At the DFT-r2SCAN level, MoNbW₂Ti₄Si₈ in Amm2 shows a theoretical density of 6.821 g/cm^3, a mean nearest-neighbour (NN) spacing of 2.583 Å, a lattice constant a of 7.903 Å, a b-axis lattice constant of 6.329 Å, a c-axis lattice parameter of 9.468 Å and a mean separation ⟨d⟩ between molybdenum and its 12 closest neighbors of 2.780 Å.
At the DFT (LDA) level, CrCS(100) in Pmn2₁ (7.2 Å thick film) (remark: doubtful: the cell's symmetry or starting geometry may have kept it from a lower structure) shows a vacuum work function of 4.7 eV.
According to PBE+D3(BJ), an ultrathin sheet of SnTaZrS₆ in Cm (2L) has a vacuum work function of 5.5 eV.
At the MACE-MPA-0 (machine-learned potential) level, ordered Ge₀.₅Si₀.₅O₂(100) in Cmmm (6.1 Å thick film) shows a surface formation energy of 0.9 J m⁻².
In the lab, BP (F-43m) shows a smallest direct gap of 4.25 eV (film, photo- and electroreflectance). At the DFT (LDA) level, wurtzite BP(10-10) in P6₃mc (13.9 Å thick film) shows a calculated minimum vertical band gap of 1.405 eV.
At the PBE0@PBE level, the (11-20) surface of GaAlN2 in R3m (7.8 Å film) shows a calculated minimum vertical band gap of 3.915 eV.
According to PW91, MoP in P6₃/mmc (remark: doubtful: it includes the strain energy of another functional's geometry) has an E_f of -0.6 eV per atom.
Measurements on AlSb (zincblende, F-43m) find a work function of 4.86 eV. At the DFT-PBE level, AlSb(100) in I-4m2 (21.7 Å thick film) shows a vacuum work function of 4.2 eV.
According to MS2, Ga5N2SbAs2 in P1 (remark: doubtful: it includes the strain energy of another functional's geometry) has an E_f of -0.1 eV per atom.
At the DFT-PBE level, the neutral Cd_{Hg} defect in Hg₂Cd₅SeTe₆ in Imm2 (28-atom cell, chemical potentials of the pure elements) shows a formation enthalpy of -0.6 eV.
At the DFT-PBE level, a neutral Si vacancy in zinc-blende SiGe in F-43m (32-atom cell, Ge-rich) (remark: doubtful: it includes the strain energy of another functional's geometry) shows a formation enthalpy of 2.6 eV.
According to rev-vdW-DF2, the neutral V_{Te} defect (site 1 of 4) in ordered W₀.₂₅Mo₀.₇₅Te₂ in Imm2 (24 atoms per supercell) has a calculated E_LUMO − E_HOMO of 0.160 eV.